Computed values

* L10 PtFe, -0.8% (001) biaxial strain: PBEsol (remark: not the ground state) ε⊥ (normal to the (001) plane) 0.789 %
* cubic perovskite TlNiF3 (Pm-3m): mBJ net magnetization 0.0 μ_B/atom; vs expt.: TlNiF3 (6H, P63/mmc): saturation moment per atom 0.084 μB (77 K)
* PtNi2In4 (R-3m), +3% uniaxial strain along [0001]: r²SCAN ⟨ε⊥⟩ -1.382 %
* C6HBr2N3O6 (C2), at 4.5 GPa: HSE06+D3(BJ) V/N 12 Å3/atom; vs expt.: C6HBr2N3O6 (C2) at ambient pressure: volume 14.61 Å³/atom (296 K, diffraction)
* TaNbPdSe6 (Cm): r2SCAN+rVV10 mean bond length between the Se site and its 3 nearest neighbours 2.595 Å
* BaPdSn2 (Cmcm): AM05 average DOS within approximately ±0.2 eV of the Fermi level 0.350 states/eV per atom
* Fe8Pt (I4/mmm), spin polarisation off: r²SCAN average DOS within approximately ±0.2 eV of the Fermi level 1.581 states/eV per atom, E − EFM (reference started ferromagnetic) 874.6 meV per Fe atom
* TiAuAl (P6_3/mmc), -0.75% (10-10) biaxial strain: r2SCAN+SOC average DOS within approximately ±0.2 eV of the Fermi level 0.837 states/eV per atom, strain-induced change in total energy 1.455 meV/atom, mean in-plane normal stress in the tension-positive convention -1.899 GPa
* C2H6Cl5SeTa (Cmc2_1): HSE06+D3 unit cell dimension a 8.167 Å, lattice parameter b 12.11 Å, c-axis lattice parameter 10.94 Å, volumetric mass density 2.867 g/cm³, mean nearest-neighbour distance 1.633 Å
* AlB2-type CrB2 (P6/mmm), +3% (0001) biaxial strain: PBEsol unit cell dimension a 3.045 Å, c-axis lattice parameter 2.812 Å, volumetric mass density 5.416 g/cm³, mean nearest-neighbour distance 1.922 Å, shortest center-to-vertex distance in the B coordination polyhedron 1.758 Å, longest B–X distance (X = first-shell neighbor) 1.758 Å; vs expt.: unstrained CrB2 (AlB2 type, P6/mmm): density 5.16 g/cm³ (X-ray); unstrained CrB2 (hexagonal, P6/mmm): a = 2.97, c = 3.07 Å
* LiLa2FeO6 (R-3), -3% biaxial strain parallel to (11-20), zero out-of-plane strain: MACE-MPA-0 (machine-learned potential) (remark: not the ground state) strain-induced change in total energy 18.81 meV/atom, mean in-plane normal stress in the tension-positive convention -9.079 GPa
* MnRh5Cu2 (I4/mmm), +1.6% biaxial strain parallel to (100), zero out-of-plane strain: HSEsol calculated band gap Eg 0.0 eV
* SbSe2 (Pa-3): rev-vdW-DF2 average DOS within approximately ±0.4 eV of the Fermi level 0.816 states/eV per atom, relative total energy (C2/m phase taken as zero) 195.8 meV/atom
* MoTaSe4 (C2/m): r2SCAN+rVV10 V/N 21 Å3/atom
* WMo2Co (R-3m): MVS net magnetization 0.4 μ_B/atom
* Rb2CaF2I2 (I4/mmm): r²SCAN bulk modulus B0 21 GPa
* ZnGaSbS (R3m): PET-OMat-S (machine-learned potential) V/N 25 Å3/atom
* V3In (Cmcm), on the lattice of V3Al: HISS+SOC calculated band gap Eg 0.0 eV; vs expt.: unstrained V3In (phase not stated): band gap 0 eV (a metal, no gap)
* Hf4AlC2Se (P-6m2): LDA (remark: doubtful: it includes the strain energy of another functional's geometry) ΔEf -1.0 eV/atom
* C18H10Cl2N2O4 (P2_1/c), at 6 GPa: SCAN+rVV10 (remark: doubtful: the gap is so narrow that the bands may be crossed or inverted) calculated minimum direct band gap 0.340 eV
* Sr2MnNbO6 (I4/m): r²SCAN volumetric mass density 5.568 g/cm³, mean nearest-neighbour distance 2.082 Å, unit cell dimension a 5.461 Å, c-axis lattice parameter 8.383 Å, minimum pair distance r_min around Nb sites 1.971 Å
* Mn5Ni (P-62m): OFR2 ΔEf 0.0 eV/atom
* Mg3Sn3Se2Te4 (C2/m), uniaxially strained by +3% along [001]: B3LYP calculated minimum direct band gap 1.351 eV
* Ca5Bi2O2 (P4/mmm), +3.6% biaxial strain in the (001) plane, other dimensions held: PBEsol median energy of optical excitations 3.345 eV, strain-induced change in total energy 23.73 meV/atom, mean in-plane normal stress in the tension-positive convention 4.287 GPa